First-principles data

1. orthorhombic MgRuIrSn in #44: HISS volume 15.2 Å³ per atom
2. tetragonal Zr₃CuZn₂ in #123: r2SCAN meta-GGA volume 18.0 Å³ per atom
3. Rb3KI4 in Cmmm, -1% biaxial strain in the (001) plane: r2SCAN meta-GGA volume 48.6 Å³ per atom
4. orthorhombic BeZnTeSe in #26: PET-MAD-S 1.6 (machine-learned potential) volume 22.6 Å³ per atom
5. Ba6Se3TeS2 in C2/m: HSE06 hybrid DFT volume 36.5 Å³ per atom
6. tetragonal IrO₂ in #136, uniaxial strain ∥ [100]: +2%: OFR2 volume 10.7 Å³ per atom [experimental value: unstrained IrO2 (P42/mnm): volume = 10.68 Å³/atom (diffraction)]
7. tetragonal LuScV₂O₈ in #82: r2SCAN meta-GGA volume 10.9 Å³ per atom
8. monoclinic AgAuCl₄ in #15, -1% (001) biaxial strain: HSE06+D3(BJ) volume 23.9 Å³ per atom [experimental value: unstrained AgAuCl4 (C2/c): volume = 24.88 Å³/atom (diffraction)]